Simulation summary

| formula | space group | system | functional | remark | result | measured |
|---|---|---|---|---|---|---|
| ScAlO3 | R32 | Ga substituting for Al, 1 in 8 | DFT (PBEsol) | - | substitution energy E_sub 2.85 eV | - |
| trigonal Se | P3121 | Br substituting for Se, 1 in 27 | r2SCAN+D4 | doubtful: it includes the strain energy of another functional's geometry | substitution energy E_sub 0.70 eV | - |
| Si2CGe | P3m1 | (11-20) surface plane, 3.4-Å-thick slab | DFT (r2SCAN) | - | surface energy 0.40 J/m^2 | - |
| CdMg4SeTe4 | R-3m | bismuth substituting for tellurium (Bi_Te) (next to 3 Cd and 3 Mg), 1 out of 12 | DFT (r2SCAN) | - | electronic DOS in a window of about ±0.4 eV centered on the Fermi energy 0.155 states/eV per atom | - |
| Zr3Al | Pm-3m | (111) surface, 5.1 Å film | WC | doubtful: it includes the strain energy of another functional's geometry | surface energy 1.81 J/m^2 | - |
| HfTaNbC3 | P3m1 | - | DFT (PBEsol) | without LO-TO splitting | highest phonon wavenumber at q = 0 (without LO–TO splitting) 656 cm⁻¹ | - |
| LuSbO3 | R-3 | - | DFT (PBEsol) | - | mean atomic volume 14.4 Å³/atom | - |
| LiH2OBr | Cmcm | neutral missing lithium atom (v_Li) (2-fold site), 40 atoms/cell | DFT (PBE) | doubtful: the moment doesn't fit the electron count, so bands are partly filled on this k-mesh | theoretical largest gap near E_F 4.739 eV; theoretical HOMO-LUMO gap 0.000 eV | - |
| romarchite (SnO) | - | antimony substituting for tin (Sb_Sn), doped with 6.25% antimony | r2SCAN+D3(BJ) | - | cell length a 3.789 Å; unit-cell parameter c 4.681 Å; mean distance between the dopant and its 4 nearest neighbours 2.103 Å; per-atom volume change ΔV/V_0 -2.427 % | - |
| HfSnSi2O8 | I-4m2 | indium substituting for silicon (In_Si) (site 1 of 2), doped with 12.5% indium | DFT (r2SCAN) | - | cell length a 6.566 Å; unit-cell parameter c 6.133 Å; mean distance between the dopant and its 4 nearest neighbours 1.968 Å; per-atom volume change ΔV/V_0 3.296 % | - |
| PbZnO2 | P4mm | sheet, 2 layers | DFT (r2SCAN) | doubtful | E_vac − E_VBM 4.26 eV | - |
| Zn2SnSiO6 | R3 | - | DFT-LDA | - | formation energy -2.14 eV/atom | - |
| TaN | - | (11-20) film, about 9 Å thick | RPBE | - | electronic DOS in a window of about ±0.2 eV centered on the Fermi energy 0.498 states/eV per atom | - |
| AuIn4 | C2/m | (100) surface plane, 9.1-Å-thick slab | DFT (PBEsol) | - | electronic DOS in a window of about ±0.2 eV centered on the Fermi energy 0.318 states/eV per atom | - |
| BaSrF2Cl2 | Imma | (110) surface plane, 4.3-Å-thick slab | PET-MAD-S 1.6+D3(BJ) (machine-learned potential) | - | surface energy 0.45 J/m^2 | - |
| La3GdPt4Bi4 | P-43m | - | PW91+U | - | net magnetic moment μ 0.59 Bohr magnetons per atom | - |
| SnPtSSe3 | P3m1 | - | optB88-vdW | - | electronic DOS in a window of about ±0.4 eV centered on the Fermi energy 0.192 states/eV per atom | - |
| InGaO3 | R3c | - | DFT (r2SCAN) | - | mean atomic volume 11.0 Å³/atom | InGaO3 (P63/mmc): volume = 11.42 Å³/atom (diffraction) |
| GeBiSbTe4 | C2/m | nanosheet, 2L | optB86b-vdW | - | E_vac − E_VBM 4.85 eV | - |
| Au | Fm-3m | (001) surface plane, 6.1-Å-thick slab | DFT (PBEsol) | - | electronic DOS in a window of about ±0.2 eV centered on the Fermi energy 0.312 states/eV per atom | - |
| NiAs-type PtSn | P63/mmc | (10-10) surface, 10.7 Å film | PET-OMat-S (machine-learned potential) | - | surface energy 0.77 J/m^2 | - |
| PbSnO2 | P21/m | - | rev-vdW-DF2 | - | formation energy -1.36 eV/atom | - |
| 6H-ZnS | P63mc | neutral Zn vacancy (site 3 of 3), 36-atom cell | WC | - | theoretical largest gap near E_F 2.098 eV; theoretical HOMO-LUMO gap 0.000 eV | undoped ZnS (6H, P63mc): band gap = 3.84 eV |
| AlN | - | (0001)-cut slab, ca. 15 Å thick, outermost aluminum exchanged for gallium | DFT (PBEsol) | - | E_vac − E_VBM 4.87 eV | - |